tetragonal Li2Ca4PNSe2 [I4/mmm]
functional: SCAN+rVV10
hole mass (harmonic mean over directions): 0.428 m_e

trigonal ZrSn2Te6 [P-31m]
functional: DFT-HSE06
density of states within about 0.2 eV of the Fermi level: 0.755 states/eV per atom

ZrSn2C3 [Imm2]
functional: DFT-PBEsol
remark: doubtful
static dielectric constant: 17

monoclinic BaSr2CaSeS3 [Pm]
functional: SG4
hole mass (harmonic mean over directions): 0.489 m_e

tetragonal Hf3Zn2In [P4/mmm]
functional: DFT-PBEsol
density of states within about 0.2 eV of the Fermi level: 0.737 states/eV per atom

WNbRuNi [Pmmm]
functional: DFT-r2SCAN
density of states within about 0.2 eV of the Fermi level: 0.705 states/eV per atom
mean Fermi velocity: 5.104 10⁵ m/s
Drude plasma energy (mean over directions): 6.658 eV
resistivity times mean free path, ρλ (mean over directions): 7.026 10⁻¹⁶ Ω m²

monoclinic CdMg3S2Te2 [Pm], (001) in-plane biaxial strain of +1.5%
functional: DFT-r2SCAN
lattice constant a: 7.578 Å
lattice constant b: 4.379 Å
lattice constant c: 7.429 Å
density: 3.614 g/cm³
mean distance to the nearest neighbour: 2.557 Å
shortest distance from Te to its first shell of neighbours: 2.738 Å

orthorhombic LaCoNiGa5 [Imm2]
functional: DFT-PBEsol
bulk modulus: 101 GPa

hexagonal BaBi [P-62m]
functional: DFT-r2SCAN
remark: without LO-TO splitting
highest zone-center phonon frequency: 116 cm-1

tetragonal HfIrGe2 [P4/nmm]
functional: PET-OMat-S (machine-learned potential)
bulk modulus: 130 GPa

tetragonal Hg2CuSbS4 [I-42m]
functional: r2SCAN+SOC
formation energy: -0.2 eV/atom

monoclinic HgBeZn2S2Se2 [P2]
functional: PBEsol+D3(BJ)
hole mass (harmonic mean over directions): 0.250 m_e

monoclinic CaMgScWO6 [Cm]
functional: SevenNet-0 (machine-learned potential)
lowest optical phonon at the zone centre (negative if imaginary): 104.4 cm⁻¹

KNa2P [Fm-3m]
functional: DFT-PBEsol
formation energy: -0.3 eV/atom

tetragonal ScMnAsO [P4/nmm]
functional: optB88-vdW
density of states within about 0.2 eV of the Fermi level: 0.362 states/eV per atom
spin polarisation near the Fermi level: -37.23 %
largest spin moment on one atom: 1.733 μB

normal spinel magnesium aluminum oxide, (110) in-plane biaxial strain of -1%
functional: DSH
calculated band gap: 9.1 eV

orthorhombic boron nitride [Fmm2]
functional: non-SCC DFTB+LJ (tight binding)
calculated smallest direct gap: 3.856 eV
expt.: BN (hexagonal (h-BN), P63/mmc): smallest direct gap = 6.4 eV (film, 300 K, photocurrent spectroscopy)

hexagonal NbGe [P6_3/mmc], with the lattice vectors of HfGe
functional: DFT-PBEsol
resistivity times mean free path, ρλ (in the basal plane): 9.385 10⁻¹⁶ Ω m²
resistivity times mean free path, ρλ (along c): 6.303 10⁻¹⁶ Ω m²

cubic manganese hexafluorozirconate, (001) in-plane biaxial strain of -0.5%
functional: PBE0
volume: 17 Å³/atom

trigonal LaCu2InO4 [P-3m1]
functional: DFT-r2SCAN
mean electron effective mass: 0.48 m_e

tetragonal Ag5Sn2 [P4/mmm]
functional: DFT-HSE06
density of states within about 0.2 eV of the Fermi level: 0.276 states/eV per atom

triclinic Ba2Sr2Ti2Te3Se5 [P1]
functional: DFT-HSE06
mean distance from Te to its nearest neighbour: 2.614 Å

rhombohedral GaAl3N4 [R-3m], -0.75% uniaxial strain parallel to [1-100]
functional: DFT-PBEsol
calculated smallest direct gap: 3.828 eV
expt.: Al0.75Ga0.25N (alloy, wurtzite, P63mc): band gap = 5.25 eV (film, 300 K, deep-UV photoluminescence)

trigonal InAlMo2O8 [P-3m1]
functional: DFT-HSE06
calculated band gap: 4.1 eV

gold, -3% uniaxial strain parallel to [001]
functional: WC
remark: doubtful: the k-mesh, or the interpolation on it, may be too coarse
volume: 17 Å³/atom
expt.: unstrained Au (Fm-3m): volume = 16.96 Å³/atom (diffraction)

orthorhombic MgAgAl [Cmcm]
functional: EAM (force field)
shear modulus (Hill average): 13.64 GPa
Young's modulus (Hill average): 38.13 GPa
Poisson's ratio (Hill average): 0.398
longitudinal speed of sound in a polycrystal: 4.236 km/s
transverse speed of sound in a polycrystal: 1.745 km/s
elastic Debye temperature: 217.8 K

rhombohedral Y3GaAlN5 [R3m], with the lattice vectors of In3GaAlN5
functional: DFT-HSE06
calculated band gap: 2.7 eV

tetragonal NbVF6 [I4/mmm]
functional: BLYP
calculated band gap: 0.0 eV

tetragonal ScAgGa2 [P4/mmm]
functional: DFT-r2SCAN
density of states within about 0.2 eV of the Fermi level: 0.460 states/eV per atom
mean Fermi velocity: 7.003 10⁵ m/s

tetragonal VZnAl2 [I-4m2]
functional: DFT-PBEsol
elastic constant C13: 64.30 GPa
elastic constant C33: 237.3 GPa
elastic constant C44: 98.70 GPa
Poisson's ratio (Hill average): 0.226
longitudinal speed of sound in a polycrystal: 6.906 km/s
transverse speed of sound in a polycrystal: 4.111 km/s

rhombohedral ScBN2 [R3m]
functional: DFT-PBEsol
remark: without LO-TO splitting
highest zone-center phonon frequency: 1098 cm-1

tetragonal Sr2ZnTe2F2 [P-4m2]
functional: TM
volume: 23 Å³/atom